Computed values

| Compound | Space group | Case | lab value | Functional | Volume [Å³ per atom] |
|---|---|---|---|---|---|
| Co2 La1 Sn2 Zr1 | P-3m1 | - | - | MACE-MPA-0 (machine-learned potential) | 21.4 |
| Cu1 K1 Mg1 Se2 | P2/c | pressurized to 6 GPa | - | PBEsol | 21.2 |
| selenium dioxide | P42/mbc | - | volume = 14.65 Å³/atom (173 K, diffraction) | SCAN+rVV10 | 14.4 |
| As1 Ca1 Na3 Sb2 Sr2 | Amm2 | - | - | PBEsol | 28.6 |
| Al4 As1 B2 Sb5 | P3m1 | - | - | optB88-vdW | 25.4 |
| Ba2 La1 Nb1 O6 | R-3 | under biaxial strain of +0.8% in the (0001) plane | unstrained Ba2 La1 Nb1 O6 (C2/m): volume = 15.61 Å³/atom (300 K, diffraction) | PBEsol | 16.0 |
| Mo1 Sn1 W1 | I4/mmm | under biaxial strain of -0.5% in the (001) plane | - | HSE06 | 18.3 |
| NaLi3O2 | Pn-3m | - | - | LDA | 9.5 |